PBEsol gives NbScCa$_{2}$O$_{6}$ in Pmm2 a computed smallest direct gap of 2.567 eV.
LDA predicts that SnSi$_{7}$C$_{4}$Ge$_{4}$ in P3m1 has a near-Fermi-level density of states (DOS, window half-width ≈ 0.4 eV) of 0.144 states/eV per atom.
PBE gives ZnCu$_{2}$Ni in P4/mmm (at 4 GPa) a ΔV/V of -2.591 %.
LDA predicts that α-cristobalite GeO$_{2}$ in P4$_{1}$2$_{1}$2 (-0.8% biaxial strain in the (001) plane) has an energy relative to the unstrained structure of 0.172 meV per atom and a mean in-plane stress (negative in compression) of -0.257 GPa.
PBEsol predicts that Ru3Ge in Pm-3m has a ρ of 11.46 g/cc, a mean NN distance of 2.680 Å, a unit cell dimension a of 3.790 Å and a mean distance between the ruthenium site and the 12 closest atoms of 2.680 Å.
optB88-vdW predicts that TlKTeCl$_{6}$ in P4$_{2}$/mmc (at 4.5 GPa) has a computed energy band gap of 1.88 eV.
PBEsol predicts that monoclinic ordered In$_{0.5}$Ga$_{0.25}$Al$_{0.25}$N in Pc, monoclinic ((001) plane strained biaxially by +1.6%) has a maximum first-shell N–neighbour separation r$_{max}$ of 2.180 Å and a strain along the (001) plane normal of -0.849 %.
Experimentally, unstrained ZnWO4 (P2/c) has a volume of 11.07 Å³/atom (293 K, diffraction). MACE-MPA-0 (machine-learned potential) predicts that ZnWO4 in P2/c (+0.75% uniaxial strain along [100]) has a cell volume per atom of 11.6 Å³ per atom.